Formula & Space group & System & Theory & Volume [A^3/atom] & lab value \\
\hline
monoclinic AlSeF & C2/m, no. 12 & - & vdW-DF-cx & 19 & - \\
Hf3Br2Cl4 & P3m1 & - & rev-vdW-DF2 & 22 & - \\
monoclinic ordered Hf$_{0.25}$Zr$_{0.75}$Se$_3$ & Cm, no. 8 & - & HSE06+D3 & 24 & - \\
trigonal PtCo$_2$La$_6$ & P-31m, no. 162 & - & SOGGA & 30 & - \\
tetragonal BeCuSe$_2$ & I-42d, no. 122 & -1% uniaxial strain along [110] & DFT (r2SCAN) & 19 & - \\
orthorhombic Ga$_2$Te$_3$ & Imm2, no. 44 & - & PBEsol+D3 & 30 & - \\
BaAgCuSe2 & Cmme & - & DFT (r2SCAN) & 24 & - \\
tetragonal Sc$_2$YP$_3$ & I4/mmm, no. 139 & - & DFT-PBEsol & 19 & - \\
orthorhombic SnGa$_5$Ru$_6$ & Cmmm, no. 65 & - & DFT (r2SCAN) & 14 & - \\
monoclinic C$_4$H$_3$BrN$_2$ & P2$_1$/c, no. 14 & - & PET-MAD-S 1.6+D3(BJ) (machine-learned potential) & 12 & volume 12.61 Å³/atom (193 K, diffraction) \\
tetragonal Zn$_2$GePbAs$_4$ & I-42m, no. 121 & - & MACE-MPA-0 (machine-learned potential) & 25 & - \\
tetragonal Fe$_2$Cu$_2$Sr$_3$O$_5$S$_2$ & I4/mmm, no. 139 & -2% biaxial strain in the (001) plane & DFT (r2SCAN) & 14 & - \\
orthorhombic AuLaCaSSe$_2$ & Cmcm, no. 63 & at 8 GPa & PET-OMat-S (machine-learned potential) & 22 & - \\
Al3Te2Se2 & C2/m & - & r2SCAN+rVV10 & 23 & - \\
rhombohedral CoGaF$_6$ & R-3, no. 148 & - & DFT-PBEsol & 12 & - \\
rhombohedral MgPb$_3$Se$_4$ & R-3m, no. 166 & +0.75% uniaxial strain along [1-100] & GFN1-xTB (tight binding) & 25 & - \\
trigonal Ga$_3$B$_3$As$_4$Sb$_2$ & P3m1, no. 156 & - & DFT-PBEsol & 20 & - \\
triclinic C$_{26}$H$_{34}$N$_4$ & P-1, no. 2 & at 2 GPa & r2SCAN+D3(BJ) & 7 & C26H34N4 (P-1) at ambient pressure: volume 8.30 Å³/atom (173 K, diffraction) \\
Hf3SiO & Cmcm & at 3 GPa & DFT-PBEsol & 15 & - \\
monoclinic Cu$_3$AsCl$_3$ & Pm, no. 6 & - & GAM & 24 & - \\
triclinic C$_4$H$_5$N$_3$O$_2$ & P1, no. 1 & +3% uniaxial strain along [100] & r2SCAN+D3(BJ) & 9 & unstrained C4H5N3O2 (P1): volume 9.69 Å³/atom (105 K, diffraction) \\
orthorhombic Cu$_3$Ni$_2$Co$_2$ & Imm2, no. 44 & - & EAM (force field) & 11 & - \\
orthorhombic GaY$_3$Se$_2$ & Immm, no. 71 & - & DFT (r2SCAN) & 25 & - \\
tetragonal Ga$_5$Mn$_2$Hf & I4/mmm, no. 139 & no spin & DFT-PBEsol & 14 & - \\